DFT results

Crystal & Space group & Case & Theory & Mean atomic volume [Å^3/atom] & measured \\
\hline
LuNi2Si2 & I4/mmm & -1% uniaxial strain along [100] & HSE03+SOC & 14.3 & - \\
Cs2AlGaF8 & I4/mmm & - & PET-MAD-S 1.6+D3(BJ) (machine-learned potential) & 15.4 & - \\
AgAu3TeSe & Cm & - & r²SCAN+D3(BJ) & 25.4 & - \\
CsLaSTe & R3m & - & PET-OMat-S (machine-learned potential) & 38.2 & - \\
tetragonal BaO$_{2}$ & I4/mmm, No. 139 & - & MACE-MPA-0+D3(BJ) (machine-learned potential) & 17.1 & volume = 16.33 Å³/atom (diffraction) \\
SnGe$_{4}$Pb$_{7}$ & P3m1, No. 156 & - & hybrid DFT (HSE06) & 28.3 & - \\
Mg$_{3}$ZnO$_{4}$ & Cmmm, No. 65 & (001) in-plane biaxial strain of +2.4% & DFT (PBEsol) & 9.8 & - \\
Ag2CuSi & P4/mmm & - & vdW-DF3-opt1 & 15.2 & - \\